Within r2SCAN+D3(BJ), Al$_3$InO$_4$Cl$_4$ (#42) is found to have a mean electron mass of 0.48 electron masses. Ta$_2$InC (#194) was studied in HSE, where its calculated band gap equals 0.00 eV. Y$_2$InAl (#38) (lattice parameters set to Y$_2$InSn values) was studied in LDA, where its density of states within about 0.2 eV of the Fermi level equals 0.930 states/eV per atom. LuAl2Si2 (P-3m1) (-1.6% biaxial strain in the (0001) plane) was studied in mBEEF, where its volume equals 18.7 Å³ per atom. Within r²SCAN, Zr3ZnN (Pm-3m) (on the lattice of Ti3ZnN) is found to have a mean distance to the nearest neighbour of 2.212 Å and a mean distance from the Zr site to its 2 nearest neighbours of 2.043 Å. Within PET-MAD-S 1.6 (machine-learned potential), Sn$_5$Ge$_2$Si$_3$ (#160) (P = 1 GPa) is found to have a volume of 27.5 Å³ per atom. CdHgS$_2$ (#8) was studied in HSE, where its calculated smallest direct gap equals 1.180 eV. dimanganese boride (Mn$_2$B) (#140) was studied in rSCAN (remark: doubtful: it includes the strain energy of another functional's geometry), where its energy of formation equals -0.15 eV per atom. In the lab, it shows a formation enthalpy of -91.6 kJ/mol (tetragonal, 298 K). MgZn$_4$Te$_5$ (#82) was studied in PET-OMAD-S (machine-learned potential), where its shear modulus (Hill average) equals 20.31 GPa, its Young's modulus (Hill average) equals 53.04 GPa, its elastic constant C11 equals 67.44 GPa, its elastic constant C12 equals 31.72 GPa, its elastic constant C13 equals 37.05 GPa and its elastic constant C33 equals 63.48 GPa. Within r2SCAN+D3(BJ)-ATM, tetragonal scheelite lutetium orthoniobate ((001) in-plane biaxial strain of +0.5%) is found to have a mean electronic relative permittivity of 4.579, a long-wavelength refractive index (mean over directions) of 2.140 and a birefringence (extraordinary less ordinary index) of -0.082. Within HSE06+BSE, ZnAl2O4 (Cmcm) is found to have a binding energy of the lowest direct exciton of 0.564 eV, an energy of the lowest bright exciton of 5.178 eV and a refractive index at 589 nm with excitons of 1.855. In the lab, ZnAl2O4 (spinel, Fd-3m) shows a refractive index of 1.805 (at 589 nm). Cd$_3$Zn$_3$S$_2$Se$_4$ (#8) was studied in r²SCAN, where its volume equals 24.6 Å³ per atom. Within GGA-PBEsol, HfHgSe$_2$ (#156) (remark: doubtful: the gap is so narrow that the bands may be inverted) is found to have a hole mass (harmonic mean over directions) of 0.246 m_e. Cs$_2$KMoBr$_3$F$_3$ (#42) was studied in BEEF-vdW, where its volume equals 30.6 Å³ per atom. Within MACE-MPA-0 (machine-learned potential), rhombohedral trinickel carbide ((0001) in-plane biaxial strain of +1.2%) is found to have an energy relative to the unstrained cell of 2.613 meV/atom and a mean in-plane stress, positive in tension of 3.496 GPa. Within r²SCAN, Ga3AsBi2 (P3m1) (remark: doubtful; metallic, and in good metals electrons carry most of the heat; the lattice part leaves out scattering by electrons, so may be too high) is found to have a lattice thermal conductivity along the c axis at 300 K of 8.419 W/(m K). Within LDA, CsAlSi (#194) is found to have an energy of formation of -0.04 eV per atom. Within GFN1-xTB (tight binding), GeSi$_7$ (#121) ((001) in-plane biaxial strain of +3%) is found to have an energy relative to the unstrained cell of 14.98 meV/atom and a mean in-plane stress, positive in tension of 3.437 GPa. TaCr$_7$ (#139) was studied in PET-OMat-S (machine-learned potential), where its elastic constant C44 equals 81.08 GPa, its Poisson's ratio (Hill average) equals 0.301, its longitudinal speed of sound in a polycrystal equals 6.134 km/s, its transverse speed of sound in a polycrystal equals 3.275 km/s and its elastic Debye temperature equals 470.3 K. Within HSE, CuAg2Al (I4/mmm) (remark: doubtful: it relaxed to a cell whose proportions differ from the given one's by over 8%) is found to have a bulk modulus of 106 GPa. Within HSE, Mg$_5$Co (#123) is found to have a density of states within about 0.2 eV of the Fermi level of 0.302 states/eV per atom. CdHg3STe3 (Amm2) (-0.8% biaxial strain in the (001) plane) was studied in r²SCAN (remark: without LO-TO splitting), where its top optical phonon equals 213 cm⁻¹. In2O3 (Pbcn) (-1.5% biaxial strain in the (010) plane) was studied in PET-OMat-S (machine-learned potential), where its volume equals 12.6 Å³ per atom. Measurements on unstrained In2O3 (R-3c) find a volume of 12.61 Å³/atom (diffraction). BaMnGe (P4/nmm) (at 2 GPa) was studied in LDA+SOC, where its density of states within about 0.2 eV of the Fermi level equals 0.998 states/eV per atom, its largest spin moment on one atom equals 2.147 μB and its largest orbital moment on one atom, in size equals 0.030 μB. Experimentally, BaMnGe (P4/nmm) at ambient pressure has an ordered moment of 3.7 μB (powder, for Mn, neutron diffraction). Sc$_2$InGaN$_4$ (#38) (-1.2% uniaxial deformation along [100]) was studied in rev-vdW-DF2, where its calculated band gap equals 1.43 eV. Ba$_2$TiSnSe$_6$ (#225) was studied in mBEEF, where its volume equals 28.2 Å³ per atom. AgNi2VS4 (P-42m) (-1.2% uniaxial strain along [110]) was studied in r²SCAN, where its mean transverse strain equals 0.481 %. KLa$_2$FeO$_6$ (#148) was studied in PBEsol+U, where its net moment equals 0.30 μB per atom. CsNdS$_2$ (#194) ((0001) in-plane biaxial strain of -1.5%) was studied in CHGNet 0.3.0 (machine-learned potential), where its energy relative to the unstrained cell equals 1.753 meV/atom and its mean in-plane stress, positive in tension equals -0.622 GPa. Within HSE, MnGa2Se4 (I-4) (-1.2% biaxial strain in the (001) plane) is found to have a net moment of 0.71 μB per atom. V$_3$HfCN$_3$ (#107) was studied in HSE, where its energy of formation equals -1.00 eV per atom. Within rSCAN, zirconium monosulfide (ZrS) (#129) ((110) in-plane biaxial strain of -0.8%) (remark: doubtful) is found to have a mean Fermi velocity of 4.923 10⁵ m/s.